Simulation summary

PbGeSTe [Cm, monoclinic]
functional: GGA-PBEsol
remark: without LO-TO splitting
top zone-centre optical mode: 233 1/cm

Ba2As [I4/mmm], +3% biaxial strain in the (100) plane, other dimensions held
functional: MACE-MPA-0 (machine-learned potential)
remark: without LO-TO splitting
top zone-centre optical mode: 98 1/cm

ZnO [P6$_{3}$/m, hexagonal]
functional: r2SCAN meta-GGA
remark: without LO-TO splitting
top zone-centre optical mode: 646 1/cm
measured: ZnO (P63mc): highest zone-centre phonon = 552 cm⁻¹ (the silent B1 mode, at 10 K, by inelastic neutron scattering, on a single crystal)

LaMoN3 [Ama2]
functional: r2SCAN meta-GGA
remark: without LO-TO splitting
top zone-centre optical mode: 927 1/cm

Sc$_{3}$SeTe$_{2}$ [Immm, orthorhombic]
functional: GGA-PBEsol
remark: without LO-TO splitting
top zone-centre optical mode: 277 1/cm

Ga$_{3}$NPSb [P3m1, trigonal]
functional: MACE-MPA-0 (machine-learned potential)
remark: without LO-TO splitting
top zone-centre optical mode: 464 1/cm

MoSiC$_{2}$ [Pmn2$_{1}$, orthorhombic]
functional: MACE-MPA-0 (machine-learned potential)
remark: without LO-TO splitting
top zone-centre optical mode: 648 1/cm

AgPN$_{2}$ [I$\bar{4}$2d, tetragonal], at 8 gigapascals
functional: r2SCAN meta-GGA
remark: without LO-TO splitting
top zone-centre optical mode: 1138 1/cm

L12 CrPt$_{3}$ [Pm$\bar{3}$m, cubic], under biaxial strain of +0.75% in the (001) plane
functional: GGA-PBEsol
remark: without LO-TO splitting
top zone-centre optical mode: 206 1/cm

Ag$_{2}$GeSSe$_{2}$ [Imm2, orthorhombic]
functional: GGA-PBEsol
remark: without LO-TO splitting
top zone-centre optical mode: 279 1/cm

MgYSn$_{2}$ [P4/mmm, tetragonal]
functional: HSE06 hybrid DFT
remark: without LO-TO splitting
top zone-centre optical mode: 208 1/cm

ordered Ga$_{0.5}$Al$_{0.5}$N [P4/mmm, tetragonal], at 3 gigapascals
functional: GGA-PBEsol
remark: without LO-TO splitting
top zone-centre optical mode: 652 1/cm